cubic MoF6: calculated and measured properties

Density
- lab: 2.88 g/cm³ (cubic, 278 K)
- calculated, optB86b-vdW: 2.67 g/cm³
- calculated, r²SCAN+D4: 2.66 g/cm³
- calculated, HSE06+D3: 2.71 g/cm³
- calculated, r²SCAN+rVV10: 2.76 g/cm³

Lattice constant a
- lab: 6.221 Å (266 K, neutron diffraction)
- lab: 6.23 Å (body-centred cubic)
- calculated, r²SCAN+rVV10: 6.262 Å